compound	symmetry	functional	remark	result	expt.
Al2MnBeO6	Pmn2_1	r²SCAN+U	-	mass density 4.13 g/cc; ΔE vs. competing phases 26 meV atom⁻¹	-
Li2ZnAl2S5	C2	r2SCAN	-	total magnetic moment per atom 0.00 μB/atom	-
CoNaCsI4	I-4	r²SCAN+rVV10	-	total magnetic moment per atom 0.43 μB/atom	-
Tl4GdTe3	I4/mcm	r2SCAN	-	ΔEf -0.63 eV/atom	-
Cd3As2 (cadmium arsenide)	P4_2/nmc	r²SCAN+rVV10	-	mass density 6.37 g/cc; ΔE vs. competing phases 17 meV atom⁻¹; cohesive energy (E_coh) 2.16 eV/atom; electronic DOS g(EF) 0.00 per eV per atom	Cd3As2 (tetragonal, I41/acd): density 6.25 g/cm³
SiO2 (silica)	Pmc2_1	r2SCAN	-	mass density 1.99 g/cc; ΔE vs. competing phases 14 meV atom⁻¹; cohesive energy (E_coh) 6.46 eV/atom	SiO2 (amorphous, fused quartz): density 2200 kg/m³ (298 K); SiO2 (amorphous, silica glass): cohesive energy 6.42 eV per atom (mean atomisation enthalpy)
V5Fe3O12	R3	r²SCAN+U	-	largest local moment 3.87 Bohr magnetons; magnetisation μ0M 0.29 T; energy of the lowest non-ferromagnetic order relative to the ferromagnetic state -150 meV per magnetic atom	-
Li4Fe5P6O24	Pc	r²SCAN+U	the magnetic order is undecided	largest local moment 4.03 Bohr magnetons; magnetisation μ0M 0.10 T; energy of the lowest non-ferromagnetic order relative to the ferromagnetic state -13 meV per magnetic atom	-
Cs3V2F9	Ama2	r²SCAN+U	-	total magnetic moment per atom 0.00 μB/atom	-
CsNiCrF6	Imma	r2SCAN	-	total magnetic moment per atom 0.00 μB/atom	-
CuSbSe2	P-3m1	r²SCAN+rVV10	-	mass density 6.65 g/cc; ΔE vs. competing phases 127 meV atom⁻¹; cohesive energy (E_coh) 3.20 eV/atom	-
scheelite calcium tungstate	-	r²SCANh	-	calculated lowest direct bandgap 5.53 eV; mass density 6.17 g/cc; ΔE vs. competing phases -138 meV atom⁻¹	density 6.06 g/cm³ (scheelite, 298 K)
Zr2TiCu3	P63/mmc	PBEsol	-	total magnetic moment per atom 0.00 μB/atom	-
HfNi4B	P6/mmm	r2SCAN	-	total magnetic moment per atom 0.00 μB/atom	-
Fe2MgSc3Si4	Cm	r2SCAN	-	mean atomic volume 16.4 Å3/atom	-
SnPt2Pa2	Cmmm	r2SCAN	-	mean atomic volume 21.9 Å3/atom	-
TcCrK2O6	Fm-3m	r²SCAN+U	-	mean atomic volume 11.5 Å3/atom	-
tolbachite (copper(II) chloride)	C2/m	r²SCAN+rVV10	-	largest local moment 0.57 Bohr magnetons; magnetisation μ0M 0.00 T; energy of the lowest non-ferromagnetic order relative to the ferromagnetic state -11 meV per magnetic atom	ordered moment 0.5 μB (monoclinic layered, for Cu, 2 K, neutron powder diffraction)
Mn3SBr2Cl3	P1	r²SCAN+rVV10	-	ΔEf -1.28 eV/atom	-
(H2O2)(Br2)	P21/c	r²SCAN+rVV10	-	total magnetic moment per atom 0.00 μB/atom	-
BaRhAsH	P4/nmm	r2SCAN	the magnetic order is undecided	total magnetic moment per atom 0.10 μB/atom	-
CdBaOS	P6_3mc	HSE06	-	calculated lowest direct bandgap 3.04 eV	-
CsCl-type CaTl	Pm-3m	the RPA on formation and cohesion (on PBEsol's orbitals)	-	ΔEf^RPA -0.44 eV/atom; cohesive energy in the random-phase approximation 2.27 eV/atom	formation enthalpy -163.2 kJ/mol, or -0.8457 eV/atom
Zr3Si7C7N3	P3m1	PBE	-	total magnetic moment per atom 0.00 μB/atom	-